DFT results

When ScCl3 (R-3) is measured, the volume is 26.11 Å³/atom (293 K, diffraction).
Q: What does r2SCANh give for ScCl$_3$ (space group R-3)?
A: The volume is 27.2 Å³ per atom.

Experiment gives InAs (F-43m) a longitudinal speed of sound of 4.28 km/s, a transverse speed of sound of 2.35 km/s and a Debye temperature of 249 K (sphalerite).
Task: estimate the GGA-PBE result for InAs.
Answer: longitudinal speed of sound 3.93 km/s, transverse speed of sound 2.18 km/s and Debye temperature 232 K

Measurements on ScF3 (Pm-3m) find a formation enthalpy of -1629.2 kJ/mol (298 K).
Q: What does HSE06+D3 give for cubic ScF$_3$?
A: The energy of formation is -4.16 eV per atom.

Task: estimate the LDA result for α-LiZnPO$_4$.
Answer: static permittivity 5.8

Q: What does RPA give for MgZn2-type ScOs$_2$ (on the r2SCAN structure)?
A: The energy of formation is -0.33 eV per atom.

Measurements on RbSb (P212121) find a band gap of 0.88 eV.
Task: estimate the B3LYP result for RbSb (space group P2$_1$2$_1$2$_1$).
Answer: calculated least direct gap 1.41 eV

Q: What does r2SCAN-L give for Cu$_3$PS$_4$ (space group Pmn2$_1$)?
A: The energy of formation is -0.33 eV per atom.

Task: estimate the HSEsol result for Cs$_2$W$_3$O$_9$(TeO$_3$) (space group P6$_3$) (remark: of the electrons alone, at long wavelengths).
Answer: refractive index 1.98 and birefringence 0.129

Experimentally, Fe3Si (Fm-3m) has a volume of 11.24 Å³/atom (diffraction).
Task: estimate the rVV10 result for gupeiite (Fe$_3$Si).
Answer: volume 11.1 Å³ per atom

Task: estimate the RPA result for alpha-Li$_3$N (on the r2SCAN structure).
Answer: cohesive energy 2.71 eV per atom

Experiment gives Ba2SiO4 (Pnma) a volume of 15.84 Å³/atom (diffraction).
Q: What does revPBE give for beta-K2SO4-type Ba$_2$SiO$_4$?
A: The volume is 16.9 Å³ per atom.

Task: estimate the LDA result for TmPO4 (space group I41/amd) (remark: 4f levels left out).
Answer: calculated least direct gap 6.33 eV

Task: estimate the r2SCAN+D3 result for CrSi (space group P2$_1$3).
Answer: spin moment of Cr 1.90 μB

Q: What does vdW-DF3-opt2 give for Laves phase CsBi$_2$ (space group Fd-3m)?
A: The volume is 37.9 Å³ per atom.

Experimentally, MgS (Fm-3m) has a refractive index of 2.271 (B1, at 589 nm).
Q: What does r²SCAN give for niningerite (MgS) (on the r2SCAN+D4 structure) (remark: of the electrons alone, at long wavelengths)?
A: The refractive index is 2.21 and the birefringence is 0.000.

Q: What does HSE give for spinel CdIn2O4 (space group Fd-3m)?
A: The calculated band gap is 2.55 eV.

In experiments on MnTiO3 (R-3), the highest zone-centre phonon is 684 cm⁻¹ (ilmenite, ceramic, 300 K, Raman spectroscopy).
Task: estimate the r²SCAN result for pyrophanite (MnTiO$_3$) (space group R-3) (remark: without LO-TO splitting).
Answer: top optical phonon 667 cm⁻¹

Experiment gives Ge3N4 (Fd-3m) a = 8.213 Å (powder, X-ray diffraction).
Task: estimate the rev-vdW-DF2 result for cubic spinel Ge$_3$N$_4$.
Answer: lattice constant a 8.277 Å

Experiment gives Ta4AlC3 (P63/mmc) a = 3.09, c = 23.71 Å (β, 413 MAX phase).
Q: What does rev-vdW-DF2 give for Ta$_4$AlC$_3$ MAX phase?
A: The lattice constant a is 3.126 Å and the lattice constant c is 24.170 Å.

Task: estimate the B3LYP result for Ni2In-type MnPtGa.
Answer: spin moment of Mn 4.25 μB

In experiments on Mg2Si (Fm-3m), the volume is 21.22 Å³/atom (diffraction).
Task: estimate the SCAN result for beta-Mg$_2$Si.
Answer: volume 21.0 Å³ per atom

Q: What does r2SCAN+rVV10 give for EuIrGe$_3$ (space group I4mm)?
A: The spin moment of Eu is 6.74 μB.

Experiment gives Hf2SnC (P63/mmc) a Young's modulus of 237 GPa (211 MAX phase).
Q: What does r2SCANh give for Hf$_2$SnC MAX phase (space group P6$_3$/mmc)?
A: The isotropic shear modulus is 91.2 GPa, the isotropic Young's modulus is 228 GPa, the isotropic Poisson's ratio is 0.249, the elastic constant C11 is 259 GPa, the elastic constant C12 is 75.8 GPa and the elastic constant C13 is 108 GPa.

Measurements on Fe2Mo3O8 (P63mc) find a volume of 11.16 Å³/atom (diffraction).
Q: What does B3LYP give for kamiokite (Fe$_2$Mo$_3$O$_8$)?
A: The volume is 11.5 Å³ per atom.